Calculated properties

According to HSE, Cs1 H2 I4 K1 (I422) has a computed lowest direct band-gap energy E_dir of 4.649 eV and a harmonic mean of the directional hole effective masses of 0.921 m_e.
At the evGW0@PBEsol level, Br2 H2 Hf2 O1 Te1 (Pm) shows a computed lowest direct band-gap energy E_dir of 2.410 eV and a median of the optical transition energies of 6.696 eV.
At the WC level, Cd1 Hg3 Pb1 Se5 (Imm2) shows a computed lowest direct band-gap energy E_dir of 0.227 eV.
According to GGA-PBEsol, ZnP2 (Pna21) has a computed lowest direct band-gap energy E_dir of 1.744 eV. Experimentally, ZnP2 (P41212) has a smallest direct gap of 2.46 eV (optical spectra).
At the r²SCAN level, As1 Ca2 I1 (P3m1) (strained +2.25% in shear between [0001] and [1-100]) shows a computed lowest direct band-gap energy E_dir of 2.498 eV.
According to r²SCAN, Hf1 Pb1 S3 (Pnma) has a computed lowest direct band-gap energy E_dir of 1.567 eV.
According to PBE0, RbPaF6 (Cmme) has a computed lowest direct band-gap energy E_dir of 7.304 eV.
According to HSE, Hf4PdPtNi2Si4 (Pm) has a computed lowest direct band-gap energy E_dir of 0.971 eV and a harmonic mean of the directional hole effective masses of 0.541 m_e.
At the HSE level, Pb2MgZn3S6 (Pm) shows a computed lowest direct band-gap energy E_dir of 2.466 eV.
According to GGA-PBEsol, TiGeO4 (I-4) (on the lattice of SiGeO4) has a computed lowest direct band-gap energy E_dir of 4.171 eV.
According to MS0, Pt3 S3 Se5 Sn1 (Pm) ((001) biaxial strain, ε∥ = +2%, ε⊥ = 0) has a computed lowest direct band-gap energy E_dir of 0.915 eV.
According to optB88-vdW, C7H13Cl2N (P2_12_12_1) (at 0.5 GPa) has a computed lowest direct band-gap energy E_dir of 4.939 eV.